CaGaN (P4/nmm): theory against experiment

### Lattice constant c
| source | value | notes |
|---|---|---|
| r2SCAN | 7.505 Å | calculated |
| PBE | 7.549 Å | calculated |
| PBEsol | 7.464 Å | calculated |
| experiment | 7.558 Å | Z phase, filled θ-CuTi type |

### Volume
| source | value | notes |
|---|---|---|
| MS-B86bl | 16.49 Å³/atom | calculated |
| vdW-DF3-opt2 | 15.77 Å³/atom | calculated |
| PBE | 16.25 Å³/atom | calculated |
| r2SCAN | 15.87 Å³/atom | calculated |
| LDA | 15.12 Å³/atom | calculated |
| HSE06 | 16 Å³/atom | calculated |
| optB86b-vdW | 15.82 Å³/atom | calculated |
| r2SCAN+rVV10 | 15.68 Å³/atom | calculated |
| SevenNet-l3i5 (machine-learned potential) | 16.3 Å³/atom | calculated |
| PBEsol | 15.53 Å³/atom | calculated |
| BLYP | 17.09 Å³/atom | calculated |
| MACE-MPA-0 (machine-learned potential) | 16.05 Å³/atom | calculated |
| r2SCAN+D3(BJ) | 15.59 Å³/atom | calculated |
| optB88-vdW | 16.21 Å³/atom | calculated |
| experiment | 16.05 Å³/atom | diffraction |

### Lattice constant a
| source | value | notes |
|---|---|---|
| r2SCAN | 3.561 Å | calculated |
| PBE | 3.591 Å | calculated |
| PBEsol | 3.534 Å | calculated |
| experiment | 3.57 Å | Z phase, filled θ-CuTi type |